Experimentally, Sc3BSn (Pm-3m) has a volume of 19.10 Å³/atom (diffraction).
Task: estimate the GGA-PBEsol result for Sc₃BSn (space group Pm-3m, no. 221).
Answer: volume per atom 19.5 Å³ per atom

When unstrained SiC (P63mc) is measured, the volume is 10.34 Å³/atom (diffraction).
Q: What does Tersoff (force field) give for 2H-silicon carbide (space group P6₃mc, no. 186) (biaxial ε_∥ = +1%, (10-10) plane)?
A: The volume per atom is 10.3 Å³ per atom.

Experiment gives SnNi3 (Pm-3m) a volume of 13.03 Å³/atom (diffraction).
Q: What does r2SCAN meta-GGA give for L12 SnNi₃?
A: The volume per atom is 12.6 Å³ per atom.

As measured, AlCu2Ti (Fm-3m) has a volume of 13.66 Å³/atom (diffraction).
Q: What does DFT-LDA give for L21 AlCu₂Ti?
A: The volume per atom is 12.8 Å³ per atom.

Task: estimate the PET-OMAD-S (machine-learned potential) result for HfSiC₂ (space group P3m1, no. 156) (at p = 2 GPa).
Answer: volume per atom 12.9 Å³ per atom

As measured, unstrained SiO2 (P3221) has a volume of 12.55 Å³/atom (diffraction).
Task: estimate the DFT-LDA result for beta-cristobalite SiO2 (space group I-42d) (-1% biaxial strain in the (001) plane).
Answer: volume per atom 12.9 Å³ per atom

Task: estimate the rVV10 result for D022 titanium trialuminide (at p = 3 GPa).
Answer: volume per atom 15.4 Å³ per atom

Experiment gives unstrained Y2C (R-3m) a volume of 22.71 Å³/atom (diffraction).
Q: What does GGA-PBEsol give for diyttrium carbide (space group R-3m, no. 166) (biaxial ε_∥ = +1.5%, (0001) plane)?
A: The volume per atom is 22.8 Å³ per atom.

Measurements on unstrained GeO2 (P42/mnm) find a volume of 9.26 Å³/atom (diffraction).
Task: estimate the MACE-MPA-0 (machine-learned potential) result for rutile GeO2 (space group P42/mnm) (-1.5% biaxial strain in the (001) plane).
Answer: volume per atom 9.5 Å³ per atom

Task: estimate the GGA-PBEsol result for Al₂SnC₂ (space group P-3m1, no. 164).
Answer: volume per atom 13.7 Å³ per atom

Experimentally, AuGa2 (Fm-3m) has a volume of 18.57 Å³/atom (diffraction).
Q: What does revPBE give for AuGa2 (space group Fm-3m)?
A: The volume per atom is 20.9 Å³ per atom.

Task: estimate the r2SCAN meta-GGA result for ordered Hf₀.₂₅Ti₀.₇₅C (space group P4/mmm, no. 123).
Answer: volume per atom 10.8 Å³ per atom

Experiment gives Na3Sb (P63/mmc) a volume of 29.48 Å³/atom (diffraction).
Q: What does GGA-PBEsol give for hexagonal sodium antimonide (space group P6₃/mmc, no. 194)?
A: The volume per atom is 28.8 Å³ per atom.

As measured, LiAlO2 (P41212) has a volume of 10.52 Å³/atom (diffraction).
Task: estimate the PET-OMAD-S (machine-learned potential) result for α-LiAlO2 (space group R-3m).
Answer: volume per atom 8.0 Å³ per atom

Q: What does PET-MAD-S 1.6 (machine-learned potential) give for ordered Ga₀.₅Al₀.₅N (space group R-3m, no. 166) (ε_[0001] = +1.6%, uniaxial)?
A: The volume per atom is 8.9 Å³ per atom.

In the lab, CuLuS2 (Pnma) shows a volume of 20.06 Å³/atom (diffraction).
Q: What does GGA-PBEsol give for CuLuS₂ (space group P3m1, no. 156)?
A: The volume per atom is 18.8 Å³ per atom.